Calculated properties

- rock-salt ZrC (space group Fm-3m), +3% uniaxial strain along [001]: DFT-LDA (remark: without LO-TO splitting) highest-frequency Γ mode without LO–TO splitting 467 1/cm [experiment: unstrained ZrC (Fm-3m): zone-centre TO phonon 13 THz (zone-centre optical mode, TO and LO not distinguished)]
- AlInPAs (space group P3m1, No. 156), (0001) plane strained biaxially by -1%: SevenNet-0+D3(BJ) (machine-learned potential) (remark: without LO-TO splitting) highest-frequency Γ mode without LO–TO splitting 400 1/cm
- MoWS4, freestanding sheet, isotropic in-plane strain of +1.5%: PET-OMat-S (machine-learned potential) (remark: without LO-TO splitting) highest-frequency Γ mode without LO–TO splitting 440 1/cm
- BiMg2Br (space group R3m, No. 160): PBE+D3(BJ) (remark: without LO-TO splitting) highest-frequency Γ mode without LO–TO splitting 266 1/cm
- Ta2CS (space group R-3m, No. 166), (10-10) plane strained biaxially by -2.4%: PET-OMAD-S (machine-learned potential) (remark: without LO-TO splitting) highest-frequency Γ mode without LO–TO splitting 710 1/cm
- SnTi (space group P63/mmc, No. 194): GGA-PBEsol (remark: without LO-TO splitting) highest-frequency Γ mode without LO–TO splitting 280 1/cm
- ZrNbSn2O6 (space group P4/mmm, No. 123): SevenNet-0 (machine-learned potential) (remark: without LO-TO splitting) highest-frequency Γ mode without LO–TO splitting 634 1/cm
- Sb2Se2Te (space group R-3m, No. 166), (0001) plane strained biaxially by +1%: PET-OMAD-S+D3(BJ) (machine-learned potential) (remark: without LO-TO splitting) highest-frequency Γ mode without LO–TO splitting 182 1/cm
- Al2SeS (space group P-6m2, No. 187): PET-OMAD-S+D3(BJ) (machine-learned potential) (remark: without LO-TO splitting) highest-frequency Γ mode without LO–TO splitting 487 1/cm
- alpha-Zr2N2S, (11-20) plane strained biaxially by -2.4%: GGA-PBEsol (remark: without LO-TO splitting) highest-frequency Γ mode without LO–TO splitting 603 1/cm
- PdTe2 (palladium ditelluride) (space group P-3m1, No. 164): PET-MAD-S 1.6 (machine-learned potential) (remark: without LO-TO splitting) highest-frequency Γ mode without LO–TO splitting 176 1/cm
- GeSi3O8 (space group C2, No. 5), 4 GPa: rigid-ion Morse (force field) (remark: without LO-TO splitting) highest-frequency Γ mode without LO–TO splitting 1077 1/cm
- SnO2 (tin(IV) oxide) (space group P6222, No. 180): rigid-ion Morse (force field) (remark: without LO-TO splitting) highest-frequency Γ mode without LO–TO splitting 902 1/cm [experiment: SnO2 (rutile, P42/mnm): highest zone-centre phonon 779.2 cm⁻¹ (powder, Raman)]
- Ni3Co4W (space group P-4m2, No. 115): PET-OMat-S (machine-learned potential) (remark: without LO-TO splitting) highest-frequency Γ mode without LO–TO splitting 250 1/cm
- SiGe3 (space group P-4m2, No. 115): r²SCAN (remark: without LO-TO splitting) highest-frequency Γ mode without LO–TO splitting 405 1/cm
- LiFeNbO4 (space group Imma): PET-OMat-S (machine-learned potential) (remark: without LO-TO splitting) highest-frequency Γ mode without LO–TO splitting 654 1/cm
- CsCaH3 (caesium calcium hydride) (space group Pm-3m, No. 221): r2SCAN+D4 (remark: without LO-TO splitting) highest-frequency Γ mode without LO–TO splitting 1027 1/cm
- In7Sb5As2 (space group R3m, No. 160): PET-OMAD-S (machine-learned potential) (remark: without LO-TO splitting) highest-frequency Γ mode without LO–TO splitting 206 1/cm
- TlRbO (space group P4/nmm, No. 129): SevenNet-l3i5+D3(BJ) (machine-learned potential) (remark: without LO-TO splitting) highest-frequency Γ mode without LO–TO splitting 502 1/cm
- AlTaO4 (aluminum orthotantalate) (space group Cmmm, No. 65), +5.4% [100]/[001] shear strain: GGA-PBE (remark: without LO-TO splitting) highest-frequency Γ mode without LO–TO splitting 824 1/cm
- Zn2CdSnO4 (space group P1, No. 1): SevenNet-l3i5 (machine-learned potential) (remark: without LO-TO splitting) highest-frequency Γ mode without LO–TO splitting 473 1/cm
- Hg3S2Se (space group P-3m1, No. 164): PET-OMAD-S (machine-learned potential) (remark: without LO-TO splitting) highest-frequency Γ mode without LO–TO splitting 215 1/cm
- SrHg (space group Pm-3m): PBE+D3 (remark: without LO-TO splitting) highest-frequency Γ mode without LO–TO splitting 85 1/cm
- AgCu3O2 (space group R-3m): GGA-PBEsol (remark: without LO-TO splitting) highest-frequency Γ mode without LO–TO splitting 626 1/cm